Task: estimate the PET-OMat-S (machine-learned potential) result for Mg4Ta2Ni3Pd3 (space group P4/mmm, #123) (lattice fixed to that of Mg4Ta2Pd3Pt3).
Answer: bulk modulus 77 GPa

Task: estimate the SevenNet-l3i5 (machine-learned potential) result for potassium hexafluorobismuthate (KBiF6) (space group R-3, #148).
Answer: volume 17 Å³/atom
In experiments on KBiF6 (P-4c2), the volume is 17.33 Å³/atom (diffraction).

Q: What does SCAN give for Zr4Ru (space group R-3m, #166)?
A: The reflectance at 589 nm is 56.02 %, the refractive index at 589 nm is 3.697, the extinction coefficient at 589 nm is 3.401, the refractive index at 193 nm is 0.951 and the extinction coefficient at 193 nm is 2.453.

Q: What does PBEsol give for Fe6CGe2 (space group P-62m, #189) (remark: without LO-TO splitting)?
A: The top optical phonon is 508 cm-1.

Q: What does r²SCAN give for Mg2V3O8 (space group C2/m, #12) ((001) biaxial strain, ε = +3%)?
A: The volume is 11 Å³/atom.

Q: What does PBEsol give for Pb5SnS6 (space group C2/m)?
A: The volume is 25 Å³/atom.

Task: estimate the r²SCAN result for K2SrZn2Se3S (space group P1) (P1 order with 44% unlike pairs).
Answer: hole mass (harmonic mean over directions) 0.826 m_e and energy relative to the Cm order -5.924 meV/atom

Task: estimate the HSE06 result for Ag2SiS3 (space group P2_1/c, #14).
Answer: computed band gap 2.6 eV

Task: estimate the LAK result for α-tellurium dioxide ((001) biaxial strain, ε = +1%).
Answer: hole mass (harmonic mean over directions) 2.370 m_e, median energy of the optical transitions 6.713 eV, energy relative to the unstrained cell 0.496 meV/atom and mean in-plane stress, positive in tension 0.884 GPa

Q: What does AM05 give for Cs2RhCl5 (space group P4/mmm) (remark: doubtful)?
A: The spin polarisation near the Fermi level is -32.61 %.

Task: estimate the r²SCAN result for Ca5MgIr2O12 (space group P1, #1).
Answer: density 4.960 g/cm³, mean distance to the nearest neighbour 2.037 Å, lattice constant a 6.439 Å, lattice constant b 6.450 Å, lattice constant c 6.468 Å and mean distance from the Mg site to its 6 nearest neighbours 2.182 Å

Q: What does HSE06 give for dichromium nitride (Cr2N) (space group P4_2/mnm, #136)?
A: The energy of formation is 0.5 eV/atom.
In the lab, Cr2N (hexagonal, P-31m) shows a formation enthalpy of -125.5 kJ/mol (298 K).

Task: estimate the HSE06+D3 result for CBrAs (space group R3m).
Answer: mean electron mass 1.16 m_e

Task: estimate the PBEsol result for LaSeO (space group Cmce, #64).
Answer: mean electron mass 0.46 m_e

Q: What does PBEsol+DMFT give for Ba2PtNiSe6 (space group Fm-3m)?
A: The largest lasting moment of a d shell in the paramagnet is 0.118 μB, the largest instantaneous moment of a d shell is 1.010 μB and the mass enhancement of the quasiparticles is 1.060.

Q: What does r²SCAN give for CsIrF6 (space group R-3m, #166) (-0.75% [0001] uniaxial strain)?
A: The net moment is 0.2 μB/atom.

Task: estimate the r²SCAN result for Ti12CO3N2 (space group Cmm2, #35) (under 2.5 GPa pressure).
Answer: lattice constant a 6.969 Å, lattice constant b 6.978 Å, lattice constant c 9.040 Å, density 5.004 g/cm³, mean distance to the nearest neighbour 2.053 Å and shortest distance from Ti to its first shell of neighbours 2.029 Å

Task: estimate the HSE06 result for Hf2TaS2Se4 (space group P3m1, #156) (+1.6% strain along [0001], no Poisson relaxation).
Answer: density of states within about 0.2 eV of the Fermi level 0.210 states/eV per atom

Q: What does LDA give for MgCdHg2S4 (space group P4mm, #99)?
A: The computed band gap is 0.0 eV.

Task: estimate the SevenNet-0+D3(BJ) (machine-learned potential) result for La3AgO6 (space group P2/m, #10).
Answer: bulk modulus 97 GPa

Q: What does SevenNet-l3i5 (machine-learned potential) give for YScGa2N4 (space group R3m) (remark: without LO-TO splitting)?
A: The top optical phonon is 628 cm-1.

Task: estimate the r2SCAN+D3(BJ) result for HfZrTaSe6 (space group P3m1, #156) ((0001) biaxial strain, ε = -0.5%).
Answer: volume 24 Å³/atom

Task: estimate the r²SCAN result for Ba3SrCo2O9 (space group P-3m1, #164) (lattice fixed to that of Ba3SrIr2O9).
Answer: mean distance to the nearest neighbour 2.081 Å and mean distance from the Co site to its 6 nearest neighbours 1.935 Å

Q: What does r²SCAN give for NaFeS2 (space group I-42d, #122)?
A: The net moment is 0.0 μB/atom.

Task: estimate the r²SCAN result for Al3Se2S (space group Immm, #71).
Answer: energy of formation -0.5 eV/atom

Q: What does LDA give for Os2Fe4GaSn (space group Amm2, #38) ((010) biaxial strain, ε = +1.2%)?
A: The density of states within about 0.2 eV of the Fermi level is 1.120 states/eV per atom, the spin polarisation near the Fermi level is -15.68 % and the largest spin moment on one atom is 2.096 μB.

Q: What does PBEsol give for PbMn2S6 (space group P-31m) (remark: not the ground state)?
A: The energy of formation is -0.4 eV/atom.

Q: What does PET-OMAD-S (machine-learned potential) give for SrCu4Sb4 (space group I4/m)?
A: The energy of formation is -0.1 eV/atom.

Q: What does rigid-ion Morse (force field) give for strontium stannate (SrSnO3) (space group Imma, #74)?
A: The volume is 13 Å³/atom.
When SrSnO3 (Pnma) is measured, the volume is 13.07 Å³/atom (diffraction).

Task: estimate the r2SCAN+D3(BJ) result for HfZr3S8 (space group C2/m, #12) (+3.6% [010]/[100] shear strain).
Answer: energy relative to the unstrained cell 1.380 meV/atom and shear stress 0.539 GPa

Q: What does r²SCAN give for RuCoPbO6 (space group P-31c)?
A: The density is 7.139 g/cm³, the mean distance to the nearest neighbour is 1.926 Å, the lattice constant a is 5.045 Å and the lattice constant c is 9.774 Å.

Q: What does PBEsol give for EuCu (space group P63/mmc)?
A: The energy of formation is -0.1 eV/atom.